DFT results

compound & space group & experiment & functional & remark & mean atomic volume [Å³/atom] \\
\hline
Sr2ZrSnO6 & C2/m & - & hybrid DFT (HSE06) & - & 13.5 \\
AuCl$_3$ (gold(III) chloride) & P2$_1$/c & volume 26.81 Å³/atom (diffraction) & rev-vdW-DF2 & - & 25.9 \\
FeCdSi5 & Ama2 & - & DFT (r2SCAN) & - & 15.6 \\
HfTa2N & Cmc21 & - & MACE-MPA-0 (machine-learned potential) & doubtful: it relaxed to a cell whose proportions differ from the given one's by over 8% & 15.6 \\